{"formula": "orthorhombic BCMoTa", "sg": "Cmcm, No. 63", "xc": "r2SCAN meta-GGA", "formation energy per atom [eV atom⁻¹]": -0.7}
{"formula": "triclinic Al2AsSe6Y", "sg": "P1, No. 1", "xc": "r2SCAN+rVV10", "minimum optical phonon frequency at q = 0 [cm-1]": 48, "frequency of the highest optical mode at the Γ point (LO–TO splitting included) [cm-1]": 418}
{"formula": "trigonal HgTlBi intermetallic", "sg": "P3m1, No. 156", "case": "wavelength: 800, thickness: 10", "xc": "DFT (PBEsol)", "chroma in the L*a*b* color space": 6, "solar absorptance of a flat surface [%]": 24, "visible light transmission (VLT) at 10 nm film thickness [%]": 15, "width of the photon-energy range with indefinite permittivity [eV]": 0.00, "variation of reflectance R with polarisation at 800 nm [points]": 5}
{"formula": "zinc-blende ZnSe", "xc": "r2SCAN meta-GGA", "electron Fröhlich coupling constant α": 0.38, "Fröhlich polaron binding energy for electrons [meV]": 11.6, "hole Fröhlich coupling constant α": 0.85, "Fröhlich polaron binding energy for holes [meV]": 26.4, "mode-averaged longitudinal polar-optical phonon energy [meV]": 31, "optical dielectric constant entering the Fröhlich polaron model": 6.41}
{"formula": "tetragonal lead bismuth oxybromide", "sg": "P4/mmm, No. 123", "xc": "r2SCAN meta-GGA", "remark": "without LO-TO splitting", "highest-frequency Γ mode without LO–TO splitting [cm-1]": 494}
{"formula": "Ti2MoSn", "sg": "Fm-3m", "xc": "r2SCAN meta-GGA", "mass per unit volume [g cm⁻³]": 7.55, "E_hull (compound itself excluded from the hull) [meV per atom]": 93, "density of states at the Fermi level [per eV per atom]": 0.32}
{"formula": "hexagonal barium carbonate", "sg": "P6322, No. 182", "xc": "r2SCAN meta-GGA", "atomic volume [Å³/atom]": 17, "experiment": "BaCO3 (Pnma): volume 15.22 Å³/atom (diffraction)"}
{"formula": "tetragonal BaCdSnAs (barium cadmium tin arsenide)", "sg": "P4/nmm, No. 129", "xc": "r2SCAN meta-GGA", "net magnetization [μ_B/atom]": 0.0}
{"formula": "orthorhombic zinc phosphinate", "sg": "Pmma, No. 51", "xc": "r2SCAN meta-GGA", "mass per unit volume [g cm⁻³]": 2.54, "E_hull (compound itself excluded from the hull) [meV per atom]": 41, "energy of cohesion [eV atom⁻¹]": 3.85}
{"formula": "orthorhombic AsHSi", "sg": "Cmc21, No. 36", "xc": "r2SCAN+rVV10, averaged at 300 K", "average hole effective mass [m0]": 1.40}
{"formula": "monoclinic AgI4Sb", "sg": "C2/m, No. 12", "xc": "a calculation of effective masses (r2SCAN on HSE06+D3's structure, without spin-orbit coupling)", "hole effective mass in the lightest direction [m0]": 0.47, "maximum eigenvalue of the hole effective-mass tensor [m0]": 49.32, "vertical energy spacing from the valence band edge to the next band below [eV]": 0.98, "minimum CB to CB+1 separation ΔE_min around the CBM [eV]": 0.18, "smallest separation ΔE_min to the next band for near-edge hole states [eV]": 0.19, "magnitude of the exchange splitting of the conduction band edge [eV]": 0.00}
{"formula": "rhombohedral Tl2MgCl2 (thallium magnesium chloride)", "sg": "R-3m, No. 166", "xc": "rev-vdW-DF2", "net magnetization [μ_B/atom]": 0.0}
{"formula": "monoclinic HK2NbO4", "sg": "Cc, No. 9", "xc": "r2SCAN meta-GGA", "maximum thickness-extensional electromechanical coupling k_t² [%]": 43.5, "highest longitudinal piezoelectric charge constant [pC/N]": 58.8, "piezoelectric coefficient e33 along the direction of its maximum [C m⁻²]": 5.40, "largest transverse piezoelectric stress coefficient e31,f of a film clamped in plane [C m⁻²]": 3.52, "maximum longitudinal piezoelectric voltage coefficient [mV m/N]": 90.6, "highest thin-film figure of merit for energy harvesting (e31,f²/ε) [GPa]": 21.3}
{"formula": "rhombohedral lithium hexafluorotantalate", "sg": "R-3, No. 148", "xc": "r2SCAN meta-GGA", "atomic volume [Å³/atom]": 13}
{"formula": "tetragonal scandium oxyiodide", "sg": "P4/nmm, No. 129", "xc": "HSE06+D3", "formation energy per atom [eV atom⁻¹]": -2.8}
{"formula": "trigonal RbPbSnH (rubidium lead tin hydride)", "sg": "P3m1, No. 156", "xc": "r2SCAN+rVV10", "net magnetization [μ_B/atom]": 0.0}